Calculated properties

Task: estimate the PBE result for Li18Pb5Si3 (P3m1, No. 156).
Answer: theoretical band gap 0.0 eV

Task: estimate the r²SCAN result for CSi3 (P-4m2, No. 115) (remark: doubtful).
Answer: density of states within about 0.2 eV of the Fermi level 0.077 states/eV per atom

Q: What does PBE give for GeMgO6SiZn (R3, No. 146) (-1.5% isotropic strain within the (0001) plane)?
A: The strain normal to the (0001) plane is 0.819 %.

Q: What does PBEsol give for YSc2AlN4 (C2/m) (remark: doubtful: the gap is so narrow that the bands may be inverted)?
A: The mean electron effective mass is 0.26 m_e.

Q: What does LDA give for CGe2SnTi2 (P3m1, No. 156)?
A: The density of states within about 0.2 eV of the Fermi level is 0.572 states/eV per atom.

Q: What does PBEsol give for Al2AsP (R3m, No. 160) (+0.75% isotropic strain within the (11-20) plane)?
A: The lattice constant a is 3.959 Å, the lattice constant c is 19.46 Å, the density is 3.033 g/cm³, the mean distance to the nearest neighbour is 2.401 Å, the shortest distance from As to its first shell of neighbours is 2.438 Å and the longest distance from As to its first shell of neighbours is 2.469 Å.

Q: What does PBE give for TiPt2Pd (P4mm)?
A: The lowest optical phonon at the zone centre (negative if imaginary) is 65.25 cm⁻¹.

Q: What does revPBE give for PbS3Ti (Pm-3m, No. 221) (pressure: 1.5 GPa)?
A: The volume is 22 Å³/atom.

Q: What does PBE+D3(BJ) give for Al2GeO6Zn (P-3m1, No. 164)?
A: The density is 4.449 g/cm³, the mean distance to the nearest neighbour is 1.847 Å, the lattice constant a is 2.990 Å, the lattice constant c is 13.88 Å and the mean distance from the Ge site to its 6 nearest neighbours is 1.968 Å.

Q: What does MACE-MPA-0 (machine-learned potential) give for Ge2HfO8Sn (I-4m2, No. 119)?
A: The shear modulus (Hill average) is 74.62 GPa, the Young's modulus (Hill average) is 198.1 GPa, the elastic constant C11 is 325.5 GPa, the elastic constant C12 is 77.81 GPa, the elastic constant C13 is 133.8 GPa and the elastic constant C33 is 405.0 GPa.

Task: estimate the PBEsol result for H4Li4V (I4/m, No. 87) (remark: not the ground state).
Answer: lattice constant a 6.439 Å, density 1.660 g/cm³ and mean distance to the nearest neighbour 1.907 Å

Task: estimate the PBE0@PBE result for tetragonal double perovskite CdO6Sr2W.
Answer: theoretical smallest direct gap 5.625 eV

Q: What does MACE-MPA-0 (machine-learned potential) give for Hf5NbN6 (C2/m) (-2% uniaxial strain along [100])?
A: The volume is 11 Å³/atom.

Task: estimate the PBEsol+D3 result for CdMg2O6Zn3 (P3m1, No. 156) (+2% isotropic strain within the (11-20) plane).
Answer: hole mass (harmonic mean over directions) 1.099 m_e, energy relative to the unstrained cell 7.615 meV/atom and mean in-plane stress, positive in tension 5.918 GPa

Task: estimate the r2SCAN+rVV10 result for CoSe (cobalt(II) selenide) (P6_3/mmc, No. 194) (pressure: 3 GPa).
Answer: density of states within about 0.2 eV of the Fermi level 0.765 states/eV per atom and mean Fermi velocity 3.528 10⁵ m/s

Task: estimate the PBEsol result for NiPd (R-3m, No. 166) (+2% isotropic strain within the (0001) plane).
Answer: strain normal to the (0001) plane -1.441 %

Q: What does LAK give for wurtzite boron arsenide (P6_3mc, No. 186)?
A: The formation energy is -0.1 eV/atom.

Task: estimate the PBEsol result for PbZnSSe (P3m1).
Answer: formation energy -0.5 eV/atom

Q: What does MACE-MPA-0 (machine-learned potential) give for CaO6PbTi2 (P4mm, No. 99)?
A: The formation energy is -2.9 eV/atom.

Q: What does r²SCAN give for Ag2CoCu (Pmm2, No. 25) (pressure: 12 GPa)?
A: The density of states within about 0.2 eV of the Fermi level is 0.377 states/eV per atom, the mean Fermi velocity is 5.793 10⁵ m/s, the spin polarisation near the Fermi level is -33.63 % and the largest spin moment on one atom is 1.955 μB.

Task: estimate the PBEsol result for a 2D sheet of SeTa4Te.
Answer: work function 3.9 eV

Task: estimate the PBEsol result for AgZr2 (I4/mmm, No. 139).
Answer: lattice constant a 3.219 Å, lattice constant c 11.92 Å, density 7.809 g/cm³ and mean distance to the nearest neighbour 2.988 Å
When it is measured, a = 3.246, c = 12.004 Å (diffraction).

Task: estimate the PBE result for Si2TaV (Pmmm, No. 47) (pressure: 10 GPa).
Answer: density of states within about 0.2 eV of the Fermi level 0.569 states/eV per atom

Q: What does RPBE give for a sheet of NdLaBr4 (+6% biaxial strain in its plane)?
A: The net magnetic moment is 0.7 μB/atom.